First-principles data

We ran GFN1-xTB (tight binding) on NiCu7 [Cmmm] (at 12 GPa) and found that its mean atomic volume is 12.0 Å³ per atom.
When InGaAs2 [P3m1] (-1.5% biaxial strain in the (0001) plane) is calculated with GGA-PBEsol, the frequency of the lowest Γ-point optical mode (negative values denote imaginary frequencies) is 41.80 cm^-1.
We ran GGA-PBE on Cu2InGaSe4 [I-4] (-2% biaxial strain in the (001) plane) and found that its out-of-plane strain ε_⊥ for the (001) orientation is 2.471 %.
When K2TaNbO6 [P4mm] (-1% biaxial strain in the (001) plane) is calculated with SevenNet-l3i5 (machine-learned potential), the mean atomic volume is 13.3 Å³ per atom.
We ran HSE06@PBE on HfSSe [P3m1] (+3% biaxial strain in the (0001) plane) and found that its calculated smallest valence-to-conduction band gap at the same k-point is 2.161 eV.
When B2AlSb3 [Imm2] is calculated with MACE-MPA-0 (machine-learned potential), the frequency of the lowest Γ-point optical mode (negative values denote imaginary frequencies) is 78.79 cm^-1.
We ran GGA-PBEsol on FeScO3 [R32] (on the lattice of FeGaO3) and found that its net magnetization is 0.00 μB/atom.
When InGaAlAs3 [Imm2] (-0.5% uniaxial strain along [010]) is calculated with HSE06@PBE, the calculated E_g is 0.95 eV.
We ran PBE+D3(BJ) on Sb4S3Te3 [C2/m] (-0.75% biaxial strain in the (100) plane) and found that its calculated E_g is 0.00 eV.
When YSc4N5 [I4/m] is calculated with GGA-PBEsol, the cell parameter a is 7.197 Å, the c-axis length is 4.570 Å, the volumetric mass density is 4.752 g/cm³ and the mean nearest-neighbour distance is 2.215 Å.
Experimentally, HgTe (coloradoite, F-43m) has a density of 8.09 g/cm³ (given as specific gravity of mineral). We ran GGA-PBE on cinnabar mercuric telluride and found that its cell parameter a is 4.744 Å, its c-axis length is 10.40 Å, its volumetric mass density is 8.062 g/cm³, its mean nearest-neighbour distance is 2.737 Å, its shortest center-to-vertex distance in the Hg coordination polyhedron is 2.737 Å and its first-shell Hg bond distance (max.) is 2.737 Å.
We ran bond-order (force field) on CdZn2Te3 [C2221] (+2.25% biaxial strain in the (100) plane) and found that its energy relative to the unstrained structure is 5.306 meV atom⁻¹ and its mean biaxial stress (tension positive) is 1.262 GPa.
We ran CHGNet 0.3.0 (machine-learned potential) on Fe2CoPd [P4/mmm] (-0.5% biaxial strain in the (001) plane) and found that its energy relative to the unstrained structure is 0.109 meV atom⁻¹ and its mean biaxial stress (tension positive) is -0.276 GPa.
We ran GGA-PBE on SiGe [P-6m2] (-1.5% biaxial strain in the (10-10) plane, other dimensions held) and found that its mean nearest-neighbour distance is 2.377 Å, its shortest center-to-vertex distance in the Ge coordination polyhedron is 2.400 Å and its first-shell Ge bond distance (max.) is 2.467 Å.
When PtIrAgCu [P3m1] is calculated with GGA-PBE, the volumetric mass density is 15.45 g/cm³, the mean nearest-neighbour distance is 2.716 Å, the cell parameter a is 2.753 Å, the c-axis length is 9.150 Å and the average Pt-site bond length (12 nearest neighbors) is 2.747 Å.
We ran GGA-PBE on AlIn2GaN2As2 [P2] and found that its shortest center-to-vertex distance in the In coordination polyhedron is 2.325 Å and its first-shell In bond distance (max.) is 2.561 Å.
When LaYSc2O6 [Fm-3m] is calculated with MACE-MPA-0 (machine-learned potential), the mean atomic volume is 13.2 Å³ per atom.
We ran GGA-PBE on HfZrSn2O8 [C2/m] and found that its hole conductivity effective mass (directional harmonic mean) is 1.775 m_e.
When Zr2GeSiO8 [I-4] is calculated with GGA-PBEsol, the mean atomic volume is 10.1 Å³ per atom.
We ran PET-OMAD-S (machine-learned potential) on MgZn2O3 [P63mc] (+0.8% uniaxial strain along [1-100]) and found that its mean atomic volume is 11.9 Å³ per atom.
When chromium orthovanadate (CrVO4) [Cmmm] (started as P2/m) is calculated with GGA-PBE, the volumetric mass density is 4.707 g/cm³, the mean nearest-neighbour distance is 1.915 Å, the cell parameter a is 6.359 Å, the unit-cell edge length b is 6.431 Å, the c-axis length is 2.880 Å and the closest interatomic contact involving chromium is 1.919 Å.
When SnSi2 [I4/mmm] is calculated with MACE-MPA-0 (machine-learned potential), the relative energy vs. the P3m1 polymorph is 232.0 meV atom⁻¹.
We ran r²SCAN on SnGeSi2O8 [Cmm2] (-2% biaxial strain in the (001) plane) and found that its mean atomic volume is 8.9 Å³ per atom.
When 1T-platinum diselenide (+2.25% shear strain between [1-100] and [0001]) is calculated with r²SCAN+rVV10, the density of states within about 0.2 eV of the Fermi energy is 0.200 states/eV per atom.
When a freestanding sheet of W2S3Se is calculated with r²SCAN (remark: doubtful), the electron affinity is 3.92 eV.
When L12 NbCo3 [Pm-3m] is calculated with r²SCAN, the density of states within about 0.2 eV of the Fermi energy is 0.837 states/eV per atom and the mean Fermi velocity ⟨v_F⟩ is 2.905 10⁵ m/s.
We ran LDA on TaNbW2 [P2/m] and found that its density of states within about 0.4 eV of the Fermi energy is 0.685 states/eV per atom.
In the lab, unstrained WSi2 (I4/mmm) shows a volume of 13.48 Å³/atom (diffraction). When tetragonal tungsten disilicide (-2.4% biaxial strain in the (001) plane) is calculated with MACE-MPA-0 (machine-learned potential), the mean atomic volume is 13.0 Å³ per atom.
We ran PET-OMat-S (machine-learned potential) on Pd4BC [I422] and found that its mean atomic volume is 12.0 Å³ per atom.
When a freestanding sheet of molybdenum disulphide (MoS2) (+1.2% biaxial strain in its plane) is calculated with LDA, the frequency of the lowest Γ-point optical mode (negative values denote imaginary frequencies) is 286.7 cm^-1.
When TaMoCo6 [P4/mmm] is calculated with SevenNet-0 (machine-learned potential), the C44 is 86.17 GPa.
When Mn6SSe4Te [P3m1] (on the lattice of Zn6SSe4Te) is calculated with HSE06, the net magnetization is 2.50 μB/atom.